compound, symmetry, method, V/N [A^3/atom], measured
SnAuCa4N2, Amm2, r2SCAN+D3(BJ), 20.5, -
Nb4GeSe8, C2/m, r2SCAN+rVV10, 21.6, -
SnTiZr2O8, C222, rigid-ion Morse (force field), 13.3, -
NbHfC, Cm, PET-OMat-S (machine-learned potential), 15.3, -
W4Zn3MgN8, C2/m, PET-OMAD-S (machine-learned potential), 9.8, -
Zn5NiSe8, F-43m, GGA-PBEsol, 20.3, -
MgB4, Pnma, vdW-DF2, 9.1, volume 9.04 Å³/atom (diffraction)
Ga6PSb4As, C2, r²SCAN, 26.2, -